Calculated properties

We ran DFT (r2SCAN) on NiPd₆Au₂ intermetallic (C2/m) and found that its formation energy from the elements is 0.0 eV per atom.
We ran r2SCAN+rVV10 on C₈H₁₀CdClN₅O₂S₂ (P2₁) and found that its formation energy from the elements is -0.3 eV per atom.
When thallium lead plutonium oxide (Tl₄PbPu₃O₁₂) (Im-3m) is calculated with r2SCAN+U, the formation energy from the elements is -2.0 eV per atom.
When rubidium potassium lanthanum chloride (RbK₂LaCl₆) (R3) is calculated with r2SCAN+rVV10, the formation energy from the elements is -2.5 eV per atom.
When Ni3Pt4Ga (I4/mmm) is calculated with DFT (r2SCAN), the formation energy from the elements is -0.3 eV per atom.
We ran r2SCAN+U+rVV10 on copper manganese chloride (CuMn₅Cl₁₂) (C2/m) and found that its formation energy from the elements is -1.5 eV per atom.
When titanium vanadium carbide (TiV₃C) (Pnma) is calculated with DFT (r2SCAN), the formation energy from the elements is -0.3 eV per atom.
We ran DFT (r2SCAN) on RbDyMo2O8 (P-3m1) and found that its formation energy from the elements is -2.6 eV per atom.
When CdRhF5 (C2/c) is calculated with DFT (r2SCAN), the formation energy from the elements is -2.1 eV per atom.
We ran r2SCAN+rVV10 on platinum telluride (PtTe₂) (Cmcm) and found that its formation energy from the elements is -0.4 eV per atom. As measured, PtTe2 (P-3m1) has a formation enthalpy of -14 kcal/mol (298 K).
We ran DFT (r2SCAN) on Rb3CoO2 (Pnma) and found that its formation energy from the elements is -1.2 eV per atom.
When NiRu₃Ga₄ intermetallic (Pmmm) is calculated with DFT (r2SCAN), the formation energy from the elements is -0.4 eV per atom.
When Co₃Rh₅ intermetallic (Cmmm) is calculated with DFT (r2SCAN), the formation energy from the elements is 0.0 eV per atom.
When Ca(SeH)I (P6₃mc) is calculated with r2SCAN+rVV10, the formation energy from the elements is -1.2 eV per atom.
When scandium palladium phosphide (ScPdP) (P-62m) is calculated with DFT (r2SCAN), the formation energy from the elements is -1.3 eV per atom.
We ran r2SCAN+rVV10 on rubidium platinum selenide (Rb₂Pt₃Se₄) (Fmmm) and found that its formation energy from the elements is -0.8 eV per atom.
We ran DFT (r2SCAN) on Ni3In (I4/mmm) and found that its formation energy from the elements is 0.0 eV per atom. When Ni3In (P63/mmc) is measured, the formation enthalpy is -46.93 kJ/mol (298.15 K, experimental value quoted from Schmid).
When cesium strontium manganese chloride (Cs₃SrMn₂Cl₉) (P-3m1) is calculated with r2SCAN+U+rVV10, the formation energy from the elements is -2.2 eV per atom.
When KLaTeS (R3m) is calculated with r2SCAN+rVV10, the formation energy from the elements is -1.9 eV per atom.
We ran DFT (r2SCAN) on Ta₆Fe₅Ni intermetallic (Immm) and found that its formation energy from the elements is 0.0 eV per atom.
We ran DFT (r2SCAN) on Co4PdAl5 (P4/mmm) and found that its formation energy from the elements is -0.6 eV per atom.
When calcium bismuth arsenide (Ca₆Bi₃As) (P2₁/c) is calculated with r2SCAN+rVV10, the formation energy from the elements is -1.1 eV per atom.
We ran DFT (r2SCAN) on SrPt₂Al₂ intermetallic (P4/nmm) and found that its formation energy from the elements is -1.1 eV per atom.
We ran DFT (r2SCAN) on Sc₃Rh intermetallic (Immm) and found that its formation energy from the elements is -0.5 eV per atom.
We ran DFT (r2SCAN) on yttrium platinum silicide (Y₂Pt₆Si) (C2/m) and found that its formation energy from the elements is -1.1 eV per atom.
We ran DFT (r2SCAN) on Ca₂CuZn₃Ga₄ intermetallic (P-4m2) and found that its formation energy from the elements is -0.4 eV per atom.
When sodium indium gallium iodide (NaInGa₂I₄) (P2/m) is calculated with r2SCAN+rVV10, the formation energy from the elements is -0.6 eV per atom.
When lanthanum ruthenium germanide (La₃RuGe) (Pm) is calculated with DFT (r2SCAN), the formation energy from the elements is -0.6 eV per atom.
When Cm6ReO12 (R-3) is calculated with DFT (r2SCAN), the formation energy from the elements is -3.2 eV per atom.
When RuCuZn intermetallic (P4/nmm) is calculated with DFT (r2SCAN), the formation energy from the elements is -0.1 eV per atom.
We ran DFT (r2SCAN) on Ba₂PdAu₇ intermetallic (P-4m2) and found that its formation energy from the elements is -0.5 eV per atom.
We ran DFT (r2SCAN) on TbCo2In (Pmma) and found that its formation energy from the elements is -0.3 eV per atom.